| formula | space group | system | functional | result | experimental value |
|---|---|---|---|---|---|
| orthorhombic AgCNO | Cmcm, no. 63 | Ag-site Li, sublattice concentration 1/8 | HSE06 hybrid DFT | calculated maximum gap around the Fermi energy 3.629 eV; calculated energy gap between occupied and unoccupied states 3.629 eV | undoped AgCNO (Cmcm): optical gap 4.0 eV (optical) |
| tetragonal Al8CuPt2Rh | P422, no. 89 | Pt-site Pd (next to 8 Al and 2 Cu), sublattice concentration 1/4 | r2SCAN meta-GGA | substitution energy 0.7 eV | - |
| rhombohedral Mo6Ta | R-3, no. 148 | Ta-site Zr, sublattice concentration 1/5 | DFT (PBEsol) | density of states within about 0.4 eV of the Fermi energy 0.556 states/eV per atom | - |
| orthorhombic P2Si | Pnma, no. 62 | nanosheet, layer count 2 | HISS | calculated bandgap energy 2.4 eV | bulk P2Si (Pnma): optical gap 2.06 eV (5.5 K, A-exciton photoluminescence) |
| monoclinic AlGaIn2S2SeTe | Pm, no. 6 | - | DFT (PBEsol) | volume 24 Å3/atom | - |
| tetragonal AgCl2Cs | - | (001) slab, 9.7-Å-thick slab | HSE06 hybrid DFT | calculated lowest direct bandgap 4.094 eV | - |
| WS2O | P4/mmm | - | vdW-DF-C09 | calculated bandgap energy 0.0 eV | - |
| tetragonal Ca4GaSb | P4/mmm, no. 123 | neutral Ga-on-Sb antisite defect, 24-atom supercell, referenced to the pure elements | DFT-LDA | E_form 2.3 eV | - |